Computed values

| crystal | symmetry | functional | K_0 [GPa] | observed |
|---|---|---|---|---|
| Ba3PO2N2H | P21/c | DFT (r2SCAN) | 69 | - |
| Mn2FeGa3 | P4/mmm, tetragonal | DFT (r2SCAN) | 113 | - |
| PdAs3 | Im-3 | DFT (r2SCAN) | 97 | - |
| γ-Si3N4 | - | r²SCAN+rVV10 | 325 | bulk modulus 290 GPa (cubic spinel (gamma), powder) |
| Pa4ZrN5 | I4/m, tetragonal | DFT (PBEsol) | 242 | - |
| LaPd5In2 | I4/mmm, tetragonal | DFT (r2SCAN) | 120 | - |
| Al3SbTe3 | Pmm2, orthorhombic | r²SCAN+D4 | 35 | - |
| Ba2PaAs3 | C2/m, monoclinic | r²SCAN+rVV10 | 56 | - |
| Mn2WSi | Fm-3m, cubic | DFT (r2SCAN) | 300 | - |
| ZnAl2SnSb4 | I-4, tetragonal | r²SCAN+rVV10 | 54 | - |
| MoPO4 | Cmcm, orthorhombic | DFT (r2SCAN) | 102 | - |
| ScMgBi2 | P-3m1 | r²SCAN+rVV10 | 52 | - |